Compound  Symmetry  Theory  Result  measured
MoB₂  #59  MACE-MPA-0 (machine-learned potential)  volume 9.4 Å³/atom  MoB2 (P6/mmm): volume = 8.27 Å³/atom (diffraction)
beta-Sn3N4  P63/m  PET-MAD-S 1.6 (machine-learned potential)  elastic stiffness constant C44 31.09 GPa; ν_VRH 0.368; Vickers hardness (empirical model) 5.107 GPa; longitudinal sound speed in the polycrystalline material 5.263 km/s; polycrystalline shear wave velocity 2.407 km/s; Debye temperature derived from elastic moduli 315.7 K  Sn3N4 (γ, spinel, Fd-3m): Vickers hardness = 11 GPa